Simulation summary

Q: What does PET-OMat-S (machine-learned potential) give for Hf₂Ti₆SiGe₃ (#5)?
A: The shear modulus (Hill average) is 86.69 GPa, the Young's modulus (Hill average) is 212.7 GPa, the Poisson's ratio (Hill average) is 0.227, the longitudinal speed of sound in a polycrystal is 5.823 km/s, the transverse speed of sound in a polycrystal is 3.462 km/s and the elastic Debye temperature is 443.6 K.

Task: estimate the HSE06+D3 result for C₁₀H₁₂O₈ (#2) (P = 4 GPa).
Answer: longest distance from C to its first shell of neighbours 1.486 Å and change in volume -15.88 %

Task: estimate the MACE-MPA-0 (machine-learned potential) result for Zr₆GeBi₂ (#174).
Answer: volume 22.8 Å³/atom

Q: What does r2SCAN+rVV10 give for C₂Br₆Zn (#14) (P = 2 GPa)?
A: The hole mass (harmonic mean over directions) is 1.099 m_e.

Task: estimate the LDA result for ZrMnPd₆ (#123) (remark: doubtful: it includes the strain energy of another functional's geometry).
Answer: formation energy -0.48 eV/atom

Task: estimate the GGA-PBEsol result for MoCoGaC (#187).
Answer: shear modulus (Hill average) 97.56 GPa, Young's modulus (Hill average) 253.4 GPa, energy relative to the P-3m1 structure 12.67 meV/atom, Poisson's ratio (Hill average) 0.298, longitudinal speed of sound in a polycrystal 6.341 km/s and transverse speed of sound in a polycrystal 3.399 km/s

Q: What does GGA-PBEsol give for PdNiCuIn (Pmmm)?
A: The formation energy is -0.23 eV/atom.

As measured, unstrained Sr3SiO (Pnma) has a volume of 25.54 Å³/atom (diffraction).
Task: estimate the MACE-MPA-0 (machine-learned potential) result for orthorhombic antiperovskite Sr₃SiO (biaxially strained by -2.4% in the (001) plane).
Answer: volume 24.8 Å³/atom

Q: What does r2SCAN+SOC give for Ca₂Pt₂Hg (#71) (same cell size and shape as Ca₂Pt₂Zn)?
A: The density of states within about 0.2 eV of the Fermi level is 0.424 states/eV per atom.

Task: estimate the r2SCAN+D3(BJ) result for HfSn4S4Se6 (P3m1) (+1% biaxial strain in the (0001) plane).
Answer: onset of strong absorption (10 per μm) 2.105 eV, reflectance at 589 nm 32.19 %, refractive index at 589 nm 3.556, extinction coefficient at 589 nm 0.468, refractive index at 193 nm 2.178 and extinction coefficient at 193 nm 2.585

Task: estimate the MACE-MPA-0 (machine-learned potential) result for Ca₃LaSe₄ (#65).
Answer: lowest optical phonon at the zone centre (negative if imaginary) 73.64 cm⁻¹

Q: What does r2SCAN+SOC give for Ca2MgAsN (P4/mmm)?
A: The formation energy is -1.16 eV/atom.

Q: What does optB86b-vdW give for SnGe₄Pb₇ (#156)?
A: The volume is 28.2 Å³/atom.

Task: estimate the PBE+U result for Sr₂YCo₃O₈ (#140).
Answer: lattice constant a 5.460 Å and lattice constant c 23.19 Å

Task: estimate the GGA-PBEsol result for Ba₄RhP (#12) (biaxially strained by +0.8% in the (001) plane).
Answer: volume 45.8 Å³/atom

Task: estimate the HSE result for MoPtAl (Cmmm).
Answer: formation energy -0.49 eV/atom

Task: estimate the r2SCAN+D3(BJ)-ATM result for SC16 gallium monoarsenide (biaxially strained by +2.4% in the (001) plane).
Answer: energy relative to the unstrained cell 10.94 meV/atom and mean in-plane stress, positive in tension 3.417 GPa

Task: estimate the r²SCAN result for TaW7 (Cmmm).
Answer: density of states within about 0.2 eV of the Fermi level 0.362 states/eV per atom, shear modulus (Hill average) 148.7 GPa, Young's modulus (Hill average) 383.7 GPa, energy relative to the Immm structure 0.48 meV/atom, Poisson's ratio (Hill average) 0.290 and longitudinal speed of sound in a polycrystal 5.157 km/s

Q: What does GGA-PBEsol give for Fe₄CoNi₁₅ (#123)?
A: The transverse speed of sound in a polycrystal is 3.468 km/s and the elastic Debye temperature is 524.9 K.

Experimentally, BiAsO4 (P21/c) has a volume of 13.35 Å³/atom (diffraction).
Q: What does MACE-MPA-0 (machine-learned potential) give for bismuth orthoarsenate (#141)?
A: The volume is 14.8 Å³/atom.

Experiment gives MnSe (F-43m) a band gap of 3.4 eV (film).
Q: What does rev-vdW-DF2 give for manganese monoselenide (#164) (+2% biaxial strain parallel to (0001), zero out-of-plane strain)?
A: The computed smallest direct gap is 0.994 eV.

Task: estimate the PBEsol+DMFT result for SrLaRu₂Ge₂ (#99).
Answer: largest lasting moment of a d shell in the paramagnet 0.095 μB, largest instantaneous moment of a d shell 1.459 μB and mass enhancement of the quasiparticles 1.058

In the lab, PtSn (P63/mmc) shows a volume of 19.81 Å³/atom (diffraction).
Task: estimate the MACE-MPA-0 (machine-learned potential) result for PtSn (Pm-3m).
Answer: volume 19.4 Å³/atom

Q: What does MS-PBEl give for TiSnZrS₆ (#163) (remark: doubtful: it includes the strain energy of another functional's geometry)?
A: The formation energy is -1.00 eV/atom.

Q: What does r²SCAN give for CaZn₂O₃ (#71)?
A: The mean electron effective mass is 0.31 m_e.

Q: What does HSE give for Fe₃Co₂Pt₄Ni₃ (#10)?
A: The computed band gap is 0.00 eV.

Task: estimate the r2SCAN-L result for RuCrCoGa (F-43m).
Answer: formation energy -0.16 eV/atom

Task: estimate the HSE result for ScInS₂ (#194).
Answer: computed smallest direct gap 2.204 eV and hole mass (harmonic mean over directions) 0.291 m_e

Q: What does GGA-PBEsol give for diyttrium triselenide (#164) (sheared by +0.75% between the [11̄00] and [0001] axes) (remark: doubtful)?
A: The mean electron effective mass is 0.38 m_e.

Task: estimate the rSCAN result for RbKNaAs (#186).
Answer: formation energy -0.45 eV/atom

Task: estimate the r²SCAN result for Nb₃Mo₁₃ (#38) (biaxially strained by -0.8% in the (001) plane).
Answer: density of states within about 0.4 eV of the Fermi level 0.521 states/eV per atom, energy relative to the unstrained cell 2.357 meV/atom and mean in-plane stress, positive in tension -3.159 GPa

In the lab, SrNbNO2 (perovskite, I4/mcm) shows a band gap of 1.8 eV (powder, UV-vis diffuse reflectance spectroscopy).
Q: What does HSE give for SrNbNO2 (Ima2)?
A: The computed smallest direct gap is 2.733 eV.